- PbO (lead(II) oxide), nanosheet, uniaxial ε = +1% along the shortest lattice translation: PBE0@PBE calculated band gap E$_g$ 4.5 eV
- Si3P4 (P31c): PBEsol calculated band gap E$_g$ 0.7 eV
- ordered Cd$_{0.5}$Zn$_{0.5}$Te (R3m, no. 160), -2.4% (0001) biaxial strain: revTPSS calculated band gap E$_g$ 0.8 eV
- CdSn5O6 (Cm), +0.75% uniaxial strain along [100]: HSE06+D3(BJ) calculated band gap E$_g$ 1.0 eV
- ordered Si$_{0.5}$Ge$_{2.5}$N$_4$ (Pm, no. 6), +1.5% (001) biaxial strain: BLYP calculated band gap E$_g$ 2.4 eV
- Heusler TiRu$_2$Al (Fm$\bar{3}$m, no. 225): WC calculated band gap E$_g$ 0.0 eV
- CaCl2, sheet: PBEsol calculated band gap E$_g$ 5.7 eV
- LaYO$_3$ (lanthanum yttrium oxide) (P3m1, no. 156), +1.5% axial strain along [0001] at fixed cross-section: GW (G0W0 from PBE) calculated band gap E$_g$ 5.7 eV
- cubic barium zirconate, under uniaxial strain of +0.75% in the [001] direction: PBE calculated band gap E$_g$ 3.1 eV [measured: unstrained BaZrO3 (cubic perovskite, Pm-3m): band gap = 5.3 eV]
- ordered Sc$_{1.5}$Al$_{1.5}$YN$_4$ (Cm, no. 8): LDA calculated band gap E$_g$ 0.8 eV
- Bi$_2$OTe$_2$ (P4/nmm, no. 129): r2SCAN+rVV10 calculated band gap E$_g$ 0.7 eV
- cubic perovskite CaSnO3 (Pm-3m): WC calculated band gap E$_g$ 1.8 eV [measured: CaSnO3 (Pnma): band gap = 4.6 eV (powder, diffuse reflectance)]